Calculated properties

compound  space group  theory  remark  result  measured
monoclinic AgBi2NbO6  P21/c, No. 14  r2SCAN  -  calculated lowest direct bandgap 2.74 eV; calculated energy gap including spin-orbit interaction 2.07 eV  -
rhombohedral Ho6O12Os  R-3, No. 148  r2SCAN  4f levels left out  calculated lowest direct bandgap 0.31 eV; calculated energy gap including spin-orbit interaction 0.36 eV  -
orthorhombic Ba3S2Se  Immm, No. 71  HSE06  -  calculated lowest direct bandgap 3.10 eV; calculated energy gap including spin-orbit interaction 2.87 eV  -
monoclinic Bi2CuO6Ru  P21/c, No. 14  HSE06  -  calculated lowest direct bandgap 1.66 eV  -
tetragonal GeO2  I41/amd, No. 141  HSE06  -  calculated lowest direct bandgap 5.16 eV; calculated energy gap including spin-orbit interaction 4.49 eV  GeO2 (rutile, P42/mnm): band gap 4.6 eV (single crystal, spectroscopic ellipsometry), band gap 4.68 eV (10 K, optical absorption)
triclinic FeLu2O6Ti  P-1, No. 2  r2SCAN+U  -  calculated lowest direct bandgap 2.01 eV  -
CsEu(SO4)2  P-3  HSE06  -  calculated lowest direct bandgap 3.01 eV  -
MgMnGeO4  Pnma  HSE06  -  calculated lowest direct bandgap 3.43 eV  -
orthorhombic CsMnSe3Y  Cmcm, No. 63  HSE06  -  calculated lowest direct bandgap 3.02 eV  -
MgFeAlO4  P4122  HSE06  -  calculated lowest direct bandgap 3.45 eV  -
monoclinic AlCuSe3Sr  P21/m, No. 11  HSE06  -  calculated lowest direct bandgap 1.76 eV; calculated energy gap including spin-orbit interaction 1.75 eV  -
orthorhombic AlScSr2Te5  Cmc21, No. 36  HSE06  -  calculated lowest direct bandgap 1.78 eV; calculated energy gap including spin-orbit interaction 1.42 eV; calculated direct gap E_g,dir with spin-orbit coupling included 1.54 eV  -
NaBaUN3  C2/c  HSE06  -  calculated lowest direct bandgap 2.17 eV; calculated energy gap including spin-orbit interaction 1.95 eV; calculated direct gap E_g,dir with spin-orbit coupling included 2.06 eV  -
trigonal Cl6NaScV  P-31c, No. 163  HSE06  -  calculated lowest direct bandgap 3.40 eV  -
monoclinic Au2CuF12  C2/c, No. 15  HSE06  -  calculated lowest direct bandgap 3.18 eV; calculated energy gap including spin-orbit interaction 3.20 eV  -
monoclinic Be2Se3Zn  Cc, No. 9  HSE06  -  calculated lowest direct bandgap 3.83 eV; calculated energy gap including spin-orbit interaction 3.40 eV; calculated direct gap E_g,dir with spin-orbit coupling included 3.82 eV  -